First-principles data

PbGaNbO6 in P312 | HSE06 | calculated band gap: 2.81 eV
GdNiBC in P4/nmm | r2SCAN | calculated band gap: 0.00 eV
GaSbO4 in P21212 | HSE06 | calculated band gap: 3.41 eV
silver magnesium tantalum oxide (Ag₃Mg₂TaO₆) in C2/m | HSE06 | calculated band gap: 2.93 eV
CaPb₂O₂Br₂ in C2/m | rev-vdW-DF2 | calculated band gap: 2.34 eV
ThNi in I41/amd | PBE | calculated band gap: 0.00 eV
sodium barium oxide (Na₄BaO₃) in R3̄ | r2SCAN | calculated band gap: 2.99 eV
ordered CdTe₀.₇₅S₀.₂₅ in Pmm2 | r2SCAN+rVV10 | calculated band gap: 0.93 eV
intermetallic LaIn₃ in Pm3̄m | r2SCAN+rVV10 | calculated band gap: 0.00 eV; vs experiment: band gap = 0 eV (a metal, no gap)
LaBiO2Te in I4mm | HSE06 | calculated band gap: 1.45 eV
AgReO4 in I41/a | HSE06 | calculated band gap: 3.59 eV
Li3CuO2 in R32 | r2SCAN | calculated band gap: 3.52 eV
lithium aluminum nitride (Li₃AlN₂) in Ia3̄ | r2SCAN | calculated band gap: 3.57 eV; vs experiment: band gap = 4.4 eV (cubic)
RbPbSnTe2Cl in Pmn21 | HSE06 | calculated band gap: 1.03 eV
Na₂SO₄-III | DD-r2SCANH | calculated band gap: 10.14 eV
ordered BTe₀.₂₅Se₀.₇₅ in Pm | HSE06+D3 | calculated band gap: 2.25 eV
cesium copper sulfide (CsCu₃S₂) in P3̄m1 | HSE06 | calculated band gap: 2.59 eV
lithium bismuth zirconium fluoride (LiBiZrF₈) in I4̄ | HSE06 | calculated band gap: 7.31 eV
NaCuO2 in C2/m | HSE06 | calculated band gap: 2.50 eV
Y2Pd2Cd in P4/mbm | BEEF-vdW | calculated band gap: 0.00 eV
YO(OH) in P21/m | DD-r2SCANH with spin-orbit coupling | calculated band gap: 7.17 eV
calcium aluminum niobium oxide (Ca₂AlNbO₆) in R3̄ | r2SCAN | calculated band gap: 3.96 eV
Ra₃SbO in Pm3̄m | r2SCAN+rVV10 | calculated band gap: 0.00 eV
beta-ZrNBr | HSE06 | calculated band gap: 2.37 eV